Simulation summary

We ran MACE-MPA-0 (machine-learned potential) on NaGe5 in P-421m (-1% uniaxial strain along [110]) and found that its cell volume per atom is 21.7 Å3/atom.
When Zr2GeSiO8 in Pmmm is calculated with PET-OMAD-S (machine-learned potential), the cell volume per atom is 10.9 Å3/atom.
We ran rev-vdW-DF2 on InGe2BiSe5 in P3m1 and found that its cell volume per atom is 25.5 Å3/atom.
When Fe2In2CSe in P4mm (-1.6% biaxial strain in the (001) plane) is calculated with PET-OMat-S (machine-learned potential), the cell volume per atom is 18.2 Å3/atom.
When Mn2SeTe in P-6m2 is calculated with MACE-MPA-0 (machine-learned potential), the cell volume per atom is 21.8 Å3/atom.
We ran r2SCAN+rVV10 on Ga2CS in R3m and found that its cell volume per atom is 15.9 Å3/atom.
When strontium titanium oxide (SrTiO3) in P4/mbm (+0.8% biaxial strain in the (110) plane) is calculated with rigid-ion Morse (force field), the cell volume per atom is 12.2 Å3/atom. In the lab, unstrained SrTiO3 (Pm-3m) shows a volume of 11.85 Å³/atom (diffraction).
When CdAu2Pr in Fm-3m (+2.25% biaxial strain in the (001) plane) is calculated with MACE-MPA-0 (machine-learned potential) (remark: not the ground state), the cell volume per atom is 23.6 Å3/atom.